ZrTiSi2 (Pmn21), (100) surface, 7.4 Å film
functional: DFT (PBEsol)
electronic density of states near the Fermi level (within about 0.2 eV): 0.592 states/eV per atom

Ru5Ir (R32), Pt incorporated on the Ir sublattice, 1 out of 4
functional: r2SCAN meta-GGA
electronic density of states near the Fermi level (within about 0.4 eV): 0.822 states/eV per atom

W3GeSi5 (Fmm2), As incorporated on the Si sublattice (next to 3 Ge, 2 Si and 5 W), 1 out of 15
functional: DFT (PBE)
electronic density of states near the Fermi level (within about 0.4 eV): 0.193 states/eV per atom

Al3InPAs3 (Pm), neutral P interstitial, 32-atom cell, from the pure elements
functional: DFT (PBE)
remark: doubtful: it includes the strain energy of another functional's geometry
formation energy: 2.72 eV

RuCuAl4 (I422), (100) surface, 11.9 Å film
functional: r2SCAN meta-GGA
surface formation energy: 1.75 J/m2

ordered In0.2Ga0.4Al0.4As0.2P0.8 (Cm)
functional: MACE-MPA-0 (machine-learned potential)
longitudinal sound speed in the polycrystalline material: 6.010 km s⁻¹
transverse elastic wave velocity in the polycrystal: 3.254 km s⁻¹
Debye temperature from elastic constants: 383.5 K

rhombohedral perovskite lanthanum gallium oxide, (11-20) surface plane, 11.2 Å thick film
functional: revPBE+D3(BJ)
valence band maximum below the vacuum level: 6.04 eV

ordered Ga0.2Al0.8P (Cm), neutral Ga-on-Al antisite (site 4 of 4), simulation box of 30 atoms
functional: DFT (PBEsol)
mean outward NN displacement Δr around the defect: -0.005 angstrom
maximum host-atom displacement: 0.005 angstrom

RhCo4 (Immm), (010) surface plane, 3.5 Å thick film
functional: DFT (PBEsol)
mean nearest-neighbour (NN) spacing: 2.351 angstrom
separation of the film's two opposite outermost atomic planes: 1.976 angstrom
shortest nearest-neighbor distance: 2.324 angstrom

WTaTe4 (P-6m2), vanadium incorporated on the Ta sublattice, 1 out of 4
functional: rev-vdW-DF2
lattice constant a: 3.594 angstrom
length of lattice vector c: 13.98 angstrom
mean dopant–neighbour distance over the 6 closest atoms: 2.750 angstrom
per-atom volume change ΔV/V0: -0.514 %

ordered In0.5Ga0.5As (Amm2)
functional: DFT (PBE)
V/N: 26.6 Å³ per atom

SnSi2 (I4_1/amd), (101) surface plane, 8.0 Å layer with hydrogen surface passivation
functional: r2SCAN meta-GGA
γ (relative to bulk and molecular H2): 0.200 J/m2

ordered WS0.5Se1.5 (P2_1/m), two-dimensional (2D) nanosheet, 1 monolayer
functional: HSE06@PBE
remark: doubtful
valence band maximum below the vacuum level: 5.22 eV

2H-tantalum(IV) sulfide
functional: MACE-MPA-0 (machine-learned potential)
remark: doubtful: it includes the strain energy of another functional's geometry
formation energy: -1.04 eV atom⁻¹
measured: formation enthalpy = -1.223 eV/atom (powder, Kubaschewski's thermochemical tables)

AlB2P3 (Cmc2_1), (110) surface plane, 15.5 Å thick film
functional: PBE0@PBE
theoretical smallest direct gap: 2.804 eV

MgO (magnesia), (001) surface plane, 10.6 Å thick film
functional: PBE+D3
theoretical band gap: 3.67 eV
measured: bulk MgO (rock-salt, Fm-3m): band gap = 7.8 eV (approximate)